Experimentally, unstrained ZnO (P63mc) has a band gap of 3.2 eV (bulk). With GLLB-SC, we obtain for B1 zinc oxide (+3.6% shear strain between [110] and [001]) a computed E_g (direct) of 3.272 eV.
Calculations on orthorhombic BaCaMg2Au4Sn2 [C222, No. 21] with SG4 yield an E_form of -0.59 eV per atom.
Experiment gives SrMnGe (P4/nmm) an ordered moment of 3.29 μB (powder, for Mn, neutron diffraction). Calculations on tetragonal SrMnGe [P4/nmm, No. 129] with DFT-PBEsol yield an average DOS within approximately ±0.4 eV of the Fermi level of 0.718 states/eV per atom, a near-E_F spin polarization of -26.71 %, a highest Γ-point phonon frequency of the simulation cell of 281.8 cm⁻¹ and a maximum local spin moment of 2.258 μ_B.
With MS2, we obtain for tetragonal Zr2N [I4_1/amd, No. 141] an average DOS within approximately ±0.2 eV of the Fermi level of 0.400 states/eV per atom.